Simulation summary

Ba₄Ga₄SnSe₁₂ (P4̄2₁c, no. 114) by r²SCANh => unit-cell parameter a 13.761 Å, c lattice constant 6.533 Å [measured: a = 13.607, c = 6.51 Å (tetragonal)]
bismuth zinc oxyborate (Pba2, no. 32) by vdW-DF2 => unit-cell parameter a 11.118 Å, cell length b 11.254 Å, c lattice constant 5.031 Å [measured: a = 10.823, b = 11.016, c = 4.884 Å (293 K, diffraction, on the paper's own axes)]
cubic Laves phase HoRh₂ by vdW-DF2 => unit-cell parameter a 7.712 Å [measured: a = 7.426 Å (C15 Cu2Mg type)]
type-I clathrate Ba₄Cu₃Ge₂₀ by PBE0 => unit-cell parameter a 10.707 Å [measured: a = 10.676 Å (diffraction)]
CsInCl₃ (I4/m, no. 87) by r²SCAN0 => unit-cell parameter a 17.075 Å, c lattice constant 11.089 Å
EuCd₂P₂ (P3̄m1, no. 164) by r²SCAN+D4 => unit-cell parameter a 4.319 Å, c lattice constant 7.075 Å [measured: a = 4.324, c = 7.179 Å (powder X-ray diffraction)]
aeschynite-type calcium metatantalate by RPBE => unit-cell parameter a 11.304 Å, cell length b 7.631 Å, c lattice constant 5.485 Å [measured: a = 11.068, b = 7.505, c = 5.378 Å (diffraction, on the paper's own axes)]
K3Nb2AsSe11 (Cc) by HSE06+D3 => unit-cell parameter a 14.626 Å, cell length b 12.547 Å, c lattice constant 9.734 Å, crystallographic angle β 100.69 degrees
tetragonal Mn2B (I4/mcm) by hybrid DFT (HSE06) => unit-cell parameter a 5.383 Å, c lattice constant 4.684 Å [measured: a = 5.148, c = 4.208 Å (CuAl2 type, X-ray diffraction)]
B2 LaMg (Pm-3m) by DFT (r2SCAN) => unit-cell parameter a 3.978 Å [measured: a = 3.963 Å (CsCl type)]
double perovskite barium zinc tungstate by hybrid DFT (HSE06) => unit-cell parameter a 8.123 Å [measured: a = 8.116 Å]
CsLu7S11 (Cmce) by SCAN => unit-cell parameter a 15.222 Å, cell length b 13.306 Å, c lattice constant 18.718 Å [measured: a = 15.228, b = 13.357, c = 18.777 Å (293 K, diffraction, on the paper's own axes)]
ErBiW₂O₉ (Pnma, no. 62) by MS2 => unit-cell parameter a 31.857 Å, cell length b 5.618 Å, c lattice constant 3.917 Å [measured: a = 32.112, b = 5.64, c = 3.958 Å (293 K, diffraction, on the paper's own axes)]
lacunar spinel GaV₄Se₈ (F4̄3m, no. 216) by AM05 => unit-cell parameter a 10.006 Å [measured: a = 10.141 Å (cubic lacunar spinel, powder, 300 K, x-ray diffraction)]
rock salt strontium oxide (Fm3̄m, no. 225) by DFT (LDA) => unit-cell parameter a 5.065 Å [measured: a = 5.16 Å (cubic)]
SnP₂S₆ (R3, no. 146) by DFT (PBEsol) => unit-cell parameter a 6.003 Å, c lattice constant 19.851 Å [measured: a = 5.999, c = 19.424 Å (layered rhombohedral R3, hexagonal setting)]
PrNi (Cmcm) by rVV10 => unit-cell parameter a 3.897 Å, cell length b 10.734 Å, c lattice constant 4.380 Å [measured: a = 3.831, b = 10.543, c = 4.369 Å (diffraction, on the paper's own axes)]
alpha-TiAu by vdW-DF3-opt2 => unit-cell parameter a 3.325 Å, c lattice constant 6.050 Å [measured: a = 3.335, c = 6.028 Å]
Rb₃Nb₂AsSe₁₁ (Cc, no. 9) by r²SCAN0 => unit-cell parameter a 15.213 Å, cell length b 13.554 Å, c lattice constant 10.151 Å, crystallographic angle β 99.29 degrees
ZnB₁₂O₁₄(OH)₁₀ (P2₁/c, no. 14) by MS2 => unit-cell parameter a 11.610 Å, cell length b 8.595 Å, c lattice constant 8.673 Å, crystallographic angle β 102.24 degrees
AlB2-type manganese diboride (P6/mmm, no. 191) by PBE0 => unit-cell parameter a 3.029 Å, c lattice constant 3.120 Å [measured: a = 3.009, c = 3.037 Å (hexagonal)]
manganese(II) bromide (P3̄m1, no. 164) by BEEF-vdW => unit-cell parameter a 3.933 Å, c lattice constant 6.617 Å [measured: a = 3.869 Å (CdI2 type)]
1T-titanium ditelluride (P3̄m1, no. 164) by vdW-DF3-opt2 => unit-cell parameter a 3.744 Å, c lattice constant 6.497 Å [measured: a = 3.782 Å (CdI2 type, X-ray diffraction)]
Sm₂Ti₂O₅S₂ (I4/mmm, no. 139) by DFT (r2SCAN) => unit-cell parameter a 3.819 Å, c lattice constant 23.131 Å [measured: a = 3.819, c = 22.964 Å (diffraction)]